Calculations on MoWTe2Se2 (space group #156) with DFT (LDA) yield a calculated largest E_g near the Fermi energy of 0.680 eV and a calculated HOMO-LUMO energy gap ΔE_HL of 0.680 eV.
With DFT-PBE, we obtain for the (0001) facet of quartz (SiO2) (space group #152) (9.1 Å film) a calculated electronic band gap of 3.8 eV. Experiment gives bulk SiO2 (quartz, P3121) a band gap of 9.0 eV (approximate).
With revPBE, we obtain for a neutral vacancy on the oxygen sublattice (v_O) (next to 1 Nb and 2 V) in NbVO5 (space group #1) (28-atom cell) a total spin moment m_s of the cell of 2 Bohr magnetons and a maximum local spin moment of 0.800 Bohr magnetons.
With DFT (LDA), we obtain for Hf3W3C2N4 (space group #150) an atomic volume of 11 Å^3/atom.
Calculations on a neutral vacancy on the oxygen sublattice (VO) (next to 1 Li, 1 Nb and 1 Ta) in Li2TaNbO6 (space group #38) (30-atom cell) with HSE06@PBE yield a calculated largest E_g near the Fermi energy of 3.178 eV and a calculated HOMO-LUMO energy gap ΔE_HL of 2.135 eV.
Calculations on a neutral carbon-on-germanium antisite (CGe) in Si3CGe2 (space group #8) (30-atom cell) with DFT-PBE yield an average DOS within approximately ±0.4 eV of the Fermi level of 0.079 states/eV per atom.
With rev-vdW-DF2, we obtain for SnSb2Te4 (space group #166) an E_form of -0.2 eV/atom. In experiments on SnSb2Te4 (R-3m), the formation enthalpy is -143.6 kJ/mol (powder, 298 K, EMF of concentration cells).
Calculations on the ilmenite-type MgSiO3(0001) surface (18.3 Å film) with DFT-r2SCAN yield a mean nearest-neighbor separation of 1.807 Å, a film thickness t from the outermost nuclear positions of 16.45 Å and a smallest interatomic separation of 1.741 Å.